Formula & Space group & Case & Functional & Remark & Result & measured \\
\hline
wurtzite SiGe & No. 186 & - & DFT-PBEsol & doubtful: it includes the strain energy of another functional's geometry & energy relative to the P21 structure 14.28 meV/atom & - \\
Sm$_2$AuAgSb$_4$ (samarium gold silver antimonide) & No. 115 & - & vdW-DF-cx+U & not the ground state & magnetic moment 1.38 μB per atom & - \\
PdCo & R-3m & - & DFT-PBE & not the ground state & density 10.25 g/cm³; mean distance to the nearest neighbour 2.644 Å; lattice constant a 2.687 Å; lattice constant c 12.85 Å; mean distance from the Pd site to its 12 nearest neighbours 2.666 Å & - \\
LuScSi$_2$O$_7$ & No. 5 & +1.6% equibiaxial strain in (010) & B3LYP & - & computed smallest direct gap 7.051 eV & - \\
TaNbO$_4$ (tantalum niobium oxide) & No. 65 & at 4 gigapascals & DFT-PBE & - & longest distance from Nb to its first shell of neighbours 2.079 Å; change in volume -1.580 % & - \\
La2PtSiO6 & R-3 & - & DFT-PBEsol & - & density of states within about 0.2 eV of the Fermi level 0.774 states/eV per atom & - \\
Sn$_3$HfZr$_2$O$_9$ (tin hafnium zirconium oxide) & No. 65 & - & DFT-PBEsol & - & formation energy -2.48 eV per atom & - \\
TaWSe$_4$ (tantalum tungsten selenide) & No. 59 & uniaxially strained by +1% along [001] & DFT-PBEsol & - & computed band gap 0.00 eV & - \\
InBNP & No. 160 & - & SevenNet-l3i5+D3(BJ) (machine-learned potential) & - & elastic constant C44 18.41 GPa & - \\
SRO & No. 74 & +3% equibiaxial strain in (001) & DFT-PBE & - & density of states within about 0.2 eV of the Fermi level 0.419 states/eV per atom; spin polarisation near the Fermi level -43.51 %; largest spin moment on one atom 1.253 μB & unstrained SrRuO3 (perovskite, Pnma): ordered moment = 1.4 μB (for Ru, neutron diffraction) \\
Ti-Fe compound Ti$_3$Fe$_5$ & No. 229 & - & BLYP & - & computed band gap 0.00 eV & - \\
Mg-Nd compound MgNd & No. 123 & +1% equibiaxial strain in (001) & PET-OMat-S (machine-learned potential) & - & volume 29.6 Å³ per atom & unstrained MgNd (Pm-3m): volume = 28.96 Å³/atom (diffraction) \\
Cu2Sb-type dimanganese antimonide & - & uniaxially strained by -1.5% along [001] & DFT (r2SCAN) & - & density of states within about 0.4 eV of the Fermi level 0.597 states/eV per atom; largest spin moment on one atom 3.797 μB & unstrained Mn2Sb (Cu2Sb type, P4/nmm): ordered moment = 2.1 μB (for Mn, Mn1 site, antiparallel to Mn2) \\
Zn$_2$STe & No. 115 & -2% equibiaxial strain in (001) & DFT-PBE & - & computed band gap 0.84 eV & unstrained ZnS0.5Te0.5 (alloy): band gap = 2.36 eV \\
Mg$_2$CdSn$_5$O$_8$ (magnesium cadmium tin oxide) & No. 6 & - & rev-vdW-DF2 & - & lattice constant a 8.066 Å; lattice constant b 3.653 Å; lattice constant c 9.816 Å; density 5.218 g/cm³; mean distance to the nearest neighbour 2.116 Å; β of the conventional cell 103.8 ° & - \\
HfTiCN & P4/mmm & - & DFT-PBEsol & - & lowest optical phonon at the zone centre (negative if imaginary) 226.5 cm⁻¹ & - \\
SnSiO$_4$ & No. 3 & uniaxially strained by -1.5% along [100] & rigid-ion Morse (force field) & - & energy relative to the unstrained cell 0.611 meV/atom; uniaxial stress, positive in tension -0.873 GPa & - \\
niobium phosphide & No. 109 & -2% equibiaxial strain in (001) & MACE-MPA-0 (machine-learned potential) & - & volume 15.2 Å³ per atom & - \\
TiSiC$_2$ & No. 156 & P3m1 atomic arrangement with 25% mixed pairs & revPBE & - & computed band gap 1.08 eV & - \\
Hf-Cu-Sn compound Hf$_5$CuSn$_3$ & No. 193 & +1% equibiaxial strain in (0001) & DFT-PBEsol & - & density of states within about 0.4 eV of the Fermi level 0.711 states/eV per atom; energy relative to the unstrained cell 3.626 meV/atom; mean in-plane stress, positive in tension 2.807 GPa & - \\
VFeP$_2$O$_8$ & No. 11 & - & DFT (r2SCAN) & - & largest spin moment on one atom 4.140 μB & - \\
FeIr$_2$NiC$_2$ (iron iridium nickel carbide) & No. 189 & - & DFT-PBE & - & computed gap between filled and empty bands at the mesh's k-points, which can be wider than the band gap (0 if under 0.1 eV) 0.00 eV & - \\
SnMgO$_2$ (tin magnesium oxide) & No. 11 & - & DFT-PBEsol & - & shortest distance from Sn to its first shell of neighbours 2.137 Å; longest distance from Sn to its first shell of neighbours 2.263 Å & - \\
arsenopyrite (iron arsenic sulfide) & - & -3% biaxial strain parallel to (100), zero out-of-plane strain & DFT (r2SCAN) & - & computed smallest direct gap 1.181 eV & unstrained FeAsS (P21/c): band gap = 0.78 eV \\
Sr$_2$TiZrO$_6$ (strontium titanium zirconium oxide) & No. 123 & in the unit cell of Sr$_2$TiRuO$_6$ & TPSS & - & computed band gap 2.57 eV & - \\
Nb$_2$CP & No. 194 & - & PET-OMAD-S (machine-learned potential) & - & volume 13.3 Å³ per atom & - \\
Zn$_4$S$_2$SeTe & No. 156 & +4.5% strain along [0001], no Poisson relaxation & DFT-PBEsol & - & mean distance to the nearest neighbour 2.433 Å; shortest distance from Zn to its first shell of neighbours 2.382 Å; longest distance from Zn to its first shell of neighbours 2.706 Å & - \\
Sn2Si3 & Cm & - & DFT-PBEsol & - & shortest distance from Sn to its first shell of neighbours 2.572 Å; longest distance from Sn to its first shell of neighbours 2.807 Å & - \\
molybdenum & - & - & DFT-PBEsol & - & volume 15.4 Å³ per atom & volume = 15.57 Å³/atom (diffraction) \\
SnSi$_7$ (tin silicide) & No. 215 & +1% equibiaxial strain in (001) & PET-OMAD-S (machine-learned potential) & without LO-TO splitting & highest zone-center phonon 472 cm⁻¹ & - \\
MoReSe$_4$ (molybdenum rhenium selenide) & - & sheet & DFT (r2SCAN) & - & work function 4.44 eV & - \\
InAlN2 & P3m1 & at 3 GPa & DFT-PBE & - & change in volume -1.879 % & - \\